DFT results

Q: What does DFT-r2SCAN give for the (10$\bar{1}$0) face of Sn$_4$Zr$_5$ (P6$_3$/mcm)?
A: The E$_{vac}$ − E$_F$ is 4.38 eV.

Task: estimate the DFT (LDA) result for the (0001) face of Bi$_2$InTe$_4$ (R$\bar{3}$m).
Answer: E$_{vac}$ − E$_F$ 4.89 eV

Task: estimate the DFT-r2SCAN result for the (0001) face of Si$_3$Ti$_3$V$_2$ (P6$_3$/mcm).
Answer: E$_{vac}$ − E$_F$ 3.68 eV

Q: What does DFT-PBEsol give for the (221) face of Ba$_3$Sn$_5$ (Cmcm)?
A: The E$_{vac}$ − E$_F$ is 2.72 eV.

Task: estimate the DFT-r2SCAN result for the (001) surface of Zr8C2N3 (C2/m).
Answer: E$_{vac}$ − E$_F$ 3.74 eV

Task: estimate the DFT-r2SCAN result for the (10$\bar{1}$4) face of Gd (gadolinium) (R$\bar{3}$m).
Answer: E$_{vac}$ − E$_F$ 3.28 eV
Measurements on Gd (P63/mmc) find a work function of 3.1 eV.

Q: What does DFT-r2SCAN give for the (10-12) surface of NbMn2 (P63/mmc)?
A: The E$_{vac}$ − E$_F$ is 3.91 eV.

Task: estimate the r²SCAN+rVV10 result for the (103) face of Ge$_2$ThW (Pnma).
Answer: E$_{vac}$ − E$_F$ 4.03 eV

Task: estimate the r²SCAN+rVV10 result for the (100) face of GeNiSb (P2$_1$/c) (another termination, nonmagnetic calculation).
Answer: E$_{vac}$ − E$_F$ 4.70 eV

Q: What does DFT-r2SCAN give for the (10-11) surface of Ta8Sn (R-3)?
A: The E$_{vac}$ − E$_F$ is 4.12 eV.

Q: What does DFT-PBEsol give for the (010) face of AsS$_4$Th$_5$ (Immm)?
A: The E$_{vac}$ − E$_F$ is 2.46 eV.

Q: What does DFT-PBEsol give for the (310) face of Cr3Si-type Nb$_3$Pt?
A: The E$_{vac}$ − E$_F$ is 4.16 eV.

Task: estimate the DFT-r2SCAN result for the (110) face of GaGe$_2$Mg$_6$ (Immm).
Answer: E$_{vac}$ − E$_F$ 3.56 eV

Task: estimate the r²SCAN+D4 result for the (010) surface of La2Te5 (Cmcm).
Answer: E$_{vac}$ − E$_F$ 5.21 eV

Q: What does DFT-r2SCAN give for the (120) surface of SrAu3In3 (Pmmn)?
A: The E$_{vac}$ − E$_F$ is 3.89 eV.

Task: estimate the DFT-r2SCAN result for the (100) face of AuLa$_3$O (Pnma).
Answer: E$_{vac}$ − E$_F$ 2.55 eV

Task: estimate the DFT-r2SCAN result for the (210) surface of half-Heusler LiGaSn (F-43m).
Answer: E$_{vac}$ − E$_F$ 3.86 eV

Q: What does DFT-r2SCAN give for the LiGdZn2Ge2(0001) surface (P6_3/mmc)?
A: The E$_{vac}$ − E$_F$ is 3.47 eV.

Task: estimate the DFT-r2SCAN result for the (01$\bar{1}$5) face of NSc$_3$Zn (R$\bar{3}$c).
Answer: E$_{vac}$ − E$_F$ 3.07 eV

Task: estimate the DFT-r2SCAN result for the (001) face of SbScZr (I4/mmm).
Answer: E$_{vac}$ − E$_F$ 2.80 eV

Task: estimate the DFT-r2SCAN result for the (112) face of Ga$_3$Mn$_5$ (P4/mmm).
Answer: E$_{vac}$ − E$_F$ 4.49 eV

Task: estimate the r²SCAN+rVV10 result for the (22$\bar{1}$) face of LiSnTe$_2$ (C2/c).
Answer: E$_{vac}$ − E$_F$ 4.57 eV

Task: estimate the r²SCAN+rVV10 result for the (130) face of S$_2$SbY$_4$ (Cmcm).
Answer: E$_{vac}$ − E$_F$ 3.10 eV

Task: estimate the DFT-r2SCAN result for the (11$\bar{2}$0) face of Fe$_6$Sn$_6$Zr (P6/mmm).
Answer: E$_{vac}$ − E$_F$ 4.08 eV